Crystal & Symmetry & Case & experimental value & Method & Remark & Result \\
\hline
yttrium thallium lead iodide YTlPbI$_{6}$ & P312 & - & - & DFT-LDA & - & average volume per atom 41.4 A^3/atom \\
Cl3 H3 S3 Ti1 Zr2 & Cm & - & - & r2SCAN+D3(BJ)-ATM & - & total (electronic + ionic) dielectric constant 10.5 \\
LiZnH3 & R-3c & - & - & vdW-DF2 & - & shear sound speed (polycrystalline) 2.440 km s⁻¹; Θ$_{D}$ (elastic) 366.7 K \\
B1 Ga1 P2 & R3m & - & - & OFR2 & - & electron effective mass 0.32 m₀ \\
LiCaAs & P-6m2 & - & - & PET-OMat-S (machine-learned potential) & - & minimum optical phonon frequency ω$_{min}$ at the Γ point (imaginary modes negative) 93.72 cm⁻¹ \\
lead manganese fluoride PbMnF$_{6}$ & R$\bar{3}$m & - & - & PET-OMat-S (machine-learned potential) & - & shear modulus (VRH average) 10.46 GPa; isotropic Young's modulus in the Voigt–Reuss–Hill (VRH) scheme 29.50 GPa; elastic stiffness constant C$_{11}$ 59.89 GPa; elastic stiffness constant C$_{12}$ 49.02 GPa; elastic stiffness constant C$_{13}$ 42.13 GPa; elastic stiffness constant C$_{33}$ 126.7 GPa \\
V-Pd compound VPd & Pmma & uniaxial ε_[100] = +1.5%, ε$_{⊥}$ = 0 & - & AM05 & - & electronic DOS in a window of about ±0.2 eV centered on the Fermi energy 1.266 states/eV per atom; mean magnitude of the group velocity on the Fermi surface 2.686 10⁵ m/s; strain-induced change in total energy 3.375 meV atom⁻¹; tension-positive uniaxial stress 5.387 GPa \\
hafnium selenide HfSe & P$\bar{6}$m2 & - & - & r²SCAN & - & average volume per atom 19.3 A^3/atom \\
BeRuTi2 & P4/mmm & - & - & DFT-LDA & doubtful: it includes the strain energy of another functional's geometry & mixing enthalpy with respect to Pm$\bar{3}$m BeTi and Pm$\bar{3}$m RuTi 49.86 meV atom⁻¹ \\
NaCu2PSe4 & I-42m & - & - & r²SCAN & - & average volume per atom 22.4 A^3/atom \\
TaCo2B2 & I4/mmm & -1.5% biaxial strain in the (110) plane & - & r²SCAN & - & electronic DOS in a window of about ±0.2 eV centered on the Fermi energy 0.468 states/eV per atom; strain-induced change in total energy 9.807 meV atom⁻¹; mean biaxial stress (tension positive) -11.39 GPa \\
GaVO4 & C2/m & - & - & AM05 & - & average volume per atom 11.4 A^3/atom \\
titanium gold gallium carbide Ti$_{4}$AuGaC$_{2}$ & P$\bar{6}$m2 & - & - & GGA-PBEsol & - & shear modulus (VRH average) 88.68 GPa; isotropic Young's modulus in the Voigt–Reuss–Hill (VRH) scheme 225.1 GPa; elastic stiffness constant C$_{11}$ 292.3 GPa; elastic stiffness constant C$_{12}$ 115.6 GPa; elastic stiffness constant C$_{13}$ 85.58 GPa; elastic stiffness constant C$_{33}$ 306.7 GPa \\
La3 S1 Te2 & P$\bar{3}$m1 & at 2 GPa & - & r2SCAN+SOC & - & average volume per atom 30.3 A^3/atom \\
Cl6 Ge1 Sc1 Tl1 & P312 & - & - & DFT-LDA & - & average volume per atom 26.8 A^3/atom \\
barium titanium sulfide (BaTiS$_{3}$) & Cmmm & in the unit cell of BaHfS$_{3}$ & unstrained BaTiS3 (hexagonal room-temperature phase, P63cm): band gap 0.3 eV (300 K, scanning tunnelling spectroscopy) & PBEsol+DMFT & - & theoretical electronic band gap 0.32 eV \\
CaPtGeSi2 & I4mm & - & - & PET-OMat-S (machine-learned potential) & - & shear modulus (VRH average) 28.49 GPa; isotropic Young's modulus in the Voigt–Reuss–Hill (VRH) scheme 77.49 GPa; elastic stiffness constant C$_{11}$ 113.3 GPa; elastic stiffness constant C$_{12}$ 75.38 GPa; elastic stiffness constant C$_{13}$ 77.81 GPa; elastic stiffness constant C$_{33}$ 149.4 GPa \\
zinc-blende cadmium selenide & F$\bar{4}$3m & uniaxial [110] strain of +1.5% & - & HSE & - & minimum optical phonon frequency ω$_{min}$ at the Γ point (imaginary modes negative) 159.4 cm⁻¹ \\
ordered AlP$_{0.6}$As$_{0.4}$ & Imm2 & at 4 GPa & - & GFN1-xTB (tight binding) & - & average volume per atom 20.4 A^3/atom \\
Ca-La-Au-Cu compound CaLaAuCu & P3m1 & - & - & PET-OMat-S (machine-learned potential) & - & minimum optical phonon frequency ω$_{min}$ at the Γ point (imaginary modes negative) 55.20 cm⁻¹ \\
As1 Bi1 Lu2 & R$\bar{3}$m & - & - & GGA-PBEsol & - & electronic DOS in a window of about ±0.2 eV centered on the Fermi energy 0.198 states/eV per atom; mean magnitude of the group velocity on the Fermi surface 7.015 10⁵ m/s; shear modulus (VRH average) 43.27 GPa; isotropic Young's modulus in the Voigt–Reuss–Hill (VRH) scheme 108.4 GPa; elastic stiffness constant C$_{11}$ 123.2 GPa; elastic stiffness constant C$_{12}$ 36.79 GPa \\
ordered Si$_{0.5}$Ge$_{0.1}$Sn$_{0.4}$ & I$\bar{4}$m2 & at 2 GPa & - & PET-OMat-S (machine-learned potential) & - & minimum optical phonon frequency ω$_{min}$ at the Γ point (imaginary modes negative) 56.58 cm⁻¹ \\
Au4Si & I-42m & - & - & r²SCAN & - & electronic DOS in a window of about ±0.2 eV centered on the Fermi energy 0.104 states/eV per atom \\
ordered Zn$_{0.8}$Hg$_{0.2}$S & R3m & - & - & PET-MAD-S 1.6 (machine-learned potential) & - & elastic stiffness constant C$_{44}$ 24.34 GPa; ν$_{H}$ 0.323; longitudinal sound velocity v$_{l}$ (polycrystalline) 4.643 km s⁻¹; shear sound speed (polycrystalline) 2.376 km s⁻¹; Θ$_{D}$ (elastic) 288.3 K \\
zirconium silver aluminum silicide Zr$_{3}$AgAl$_{3}$Si$_{2}$ & P$\bar{6}$2m & - & - & GGA-PBEsol & - & minimum optical phonon frequency ω$_{min}$ at the Γ point (imaginary modes negative) 84.43 cm⁻¹ \\
VNi2Ag & P4/mmm & - & - & r²SCAN & - & formation enthalpy 0.05 eV/atom \\
Sr3Al2O6 & I4/mmm & - & Sr3Al2O6 (Pa-3): formation enthalpy -3544.7 kJ/mol, or -3.3398 eV/atom (298 K) & WC & doubtful: it includes the strain energy of another functional's geometry & formation enthalpy -3.00 eV/atom \\
wolframite-type gallium tantalate & - & - & - & MACE-MPA-0 (machine-learned potential) & without LO-TO splitting & highest phonon wavenumber at q = 0 (without LO–TO splitting) 796 cm⁻¹ \\
scandium hafnium tungsten oxide Sc$_{2}$HfWO & P4/mmm & - & - & GGA-PBEsol & - & elastic stiffness constant C$_{33}$ 225.8 GPa; elastic stiffness constant C$_{44}$ 101.4 GPa; ν$_{H}$ 0.287; longitudinal sound velocity v$_{l}$ (polycrystalline) 5.122 km s⁻¹; shear sound speed (polycrystalline) 2.800 km s⁻¹; Θ$_{D}$ (elastic) 367.9 K \\
silica (SiO$_{2}$) & I4$_{1}$/amd & in the unit cell of GeO$_{2}$ & - & PET-OMat-S (machine-learned potential) & - & minimum optical phonon frequency ω$_{min}$ at the Γ point (imaginary modes negative) 111.0 cm⁻¹ \\
titanium tin oxide Ti$_{3}$SnO$_{8}$ & C222 & - & - & HSE & - & theoretical electronic band gap 4.05 eV \\
In4AlN2As3 & R3m & - & - & r²SCAN & without LO-TO splitting & highest phonon wavenumber at q = 0 (without LO–TO splitting) 694 cm⁻¹ \\